Simulation summary

ordered Sc0.5Al0.5N [#31], neutral N vacancy (next to 3 Al and 1 Sc), 32 atoms/cell by PBE -> mean outward displacement of first-shell atoms from the defect site 0.003 angstrom, maximum change in position of a host atom 0.129 angstrom
GeSiN2O [Cm] by r2SCAN+rVV10 -> calculated Eg 4.36 eV
Hf1 Si1 Te1 [#129], (100) facet, slab thickness = 7.3 Å by RPBE -> electron work function 4.12 eV
ordered AlP0.5As0.5 [#31], (100) facet, slab thickness = 7.9 Å by HSEsol -> calculated Eg 1.87 eV
Ge3Si [R-3m], neutral Li interstitial, 32-atom cell, Ge-rich by PBE -> E_form 0.31 eV
ordered Ge0.5Si0.5O2 [#20], (110) facet, slab thickness = 10.2 Å by optB88-vdW (remark: doubtful: it includes the strain energy of another functional's geometry) -> specific surface energy 1.04 J/m²
orthorhombic SnSe [#62], two-dimensional crystal, 2L by HSE06@PBE -> CBM depth below vacuum 3.38 eV; vs experimental value: SnSe (orthorhombic (GeS-type, Pnma)): electron affinity = 4.03 eV ((100) face, photoemission plus optical absorption)
MgGeBr6 [R3] by SevenNet-0+D3(BJ) (machine-learned potential) -> elastic stiffness c44 2.46 GPa, ν_VRH 0.300
Ba4 Cd1 Hg1 Sn2 [#166], (10-10) facet, slab thickness = 8.7 Å by PBEsol (remark: doubtful: it includes the strain energy of another functional's geometry) -> specific surface energy 0.58 J/m²
Cs1 I3 [#62], (010) facet, slab thickness = 10.2 Å by LDA -> CBM depth below vacuum 4.13 eV
Al2 Bi1 In2 P3 [#6] by PBEsol -> calculated E_LUMO − E_HOMO 0.146 eV
Ag3 Hg1 [#221], (111) facet, slab thickness = 7.1 Å by LDA -> density of electronic states g(E) within roughly 0.2 eV on either side of the Fermi level 0.275 states/eV per atom
Nb2AsP [Imm2], neutral Nb vacancy (next to 4 As and 2 P), under +2% of biaxial strain in the (001) plane ({001} on the underlying tetragonal axes), 36-atom cell, from the pure elements by PBEsol (remark: doubtful: it includes the strain energy of another functional's geometry) -> E_form 4.18 eV
Al1 In1 O3 [#161], (11-20) facet, slab thickness = 7.8 Å by HSE06 -> CBM depth below vacuum 4.36 eV
3R-CaSi2 [#166], neutral interstitial C, -1.2% biaxial strain in the (0001) plane, 48-atom supercell by PBEsol -> maximum change in position of a host atom 0.105 angstrom
Cu2 Zn1 [#63], (001) facet, slab thickness = 3.7 Å by PBEsol (remark: doubtful) -> density of electronic states g(E) within roughly 0.2 eV on either side of the Fermi level 0.388 states/eV per atom
Bi1 Sb1 Te3, neutral Te vacancy (next to 3 Bi and 3 Sb) in a sheet, 35-atom host supercell, chemical potentials taken from the elemental phases by PBE -> E_form 1.57 eV
ordered Ga0.5Al0.5N [#26], (010) facet, slab thickness = 5.4 Å by PBE -> valence band maximum below the vacuum level 5.79 eV
MoP [P-6m2], (11-20) surface, 6.5 Å film by LDA (remark: doubtful: it includes the strain energy of another functional's geometry) -> specific surface energy 2.82 J/m²
Bi1 Ge2 Sb1 Te5 [#8] by PBEsol -> a-axis length 13.45 angstrom, b 6.059 angstrom, cell parameter along the c axis 9.514 angstrom
ordered W0.5Mo0.5O3 [#6], neutral W on the Mo site, 32 atoms/cell by PBE -> calculated maximum bandgap in the neighbourhood of the Fermi energy 1.333 eV, calculated E_LUMO − E_HOMO 1.333 eV
ordered MoSi0.5Ge0.5 [#4], (100) facet, slab thickness = 4.9 Å by PBE -> density of electronic states g(E) within roughly 0.2 eV on either side of the Fermi level 0.695 states/eV per atom
Ge1 Hf1 O8 Ti1 Zr1 [#3] by PBEsol -> static relative permittivity 17.3
ordered Ba0.75Sr0.25 [#225], (110) facet, slab thickness = 3.4 Å by PBEsol (remark: doubtful) -> density of electronic states g(E) within roughly 0.2 eV on either side of the Fermi level 2.113 states/eV per atom